{"compound": "bismuth oxide", "space_group": "C2/c", "lab value": "Bi2O3 (P21/c): formation enthalpy = -573.9 kJ/mol", "method": "DFT-PBE", "heat of formation [eV/atom]": -1.15}
{"compound": "ilmenite-type NiMnO3", "method": "r2SCAN+U", "ρ_calc [g cm⁻³]": 5.67, "formation energy with respect to competing phases [meV/atom]": -60}
{"compound": "vanadium oxydibromide", "space_group": "Imm2", "method": "DFT-PBE", "maximum atomic magnetic moment μ_max [μB]": 0.64, "magnetic polarization J [T]": 0.00, "energy gain of the FM state over the most stable alternative spin configuration [meV per magnetic atom]": -15}
{"compound": "BaCu2S2", "space_group": "I4/mmm", "method": "DFT-r2SCAN", "ρ_calc [g cm⁻³]": 5.71, "formation energy with respect to competing phases [meV/atom]": 12, "cohesive energy Ec [eV/atom]": 4.26}
{"compound": "ZrFeSi", "space_group": "Pnma", "system": "no spin", "method": "DFT-r2SCAN", "modulus of elasticity in shear [GPa]": 100, "Young's modulus E [GPa]": 254}
{"compound": "Cs3TlF6", "space_group": "R-3", "method": "DFT-r2SCAN", "heat of formation [eV/atom]": -2.65}
{"compound": "RbTaF6", "space_group": "Fm-3m", "method": "DFT-HSE06", "mean atomic volume [Å^3/atom]": 26.7}
{"compound": "CsAgBr2", "space_group": "I-4m2", "lab value": "CsAgBr2 (Cmcm): volume = 33.86 Å³/atom (diffraction)", "method": "r2SCAN+rVV10", "mean atomic volume [Å^3/atom]": 33.8}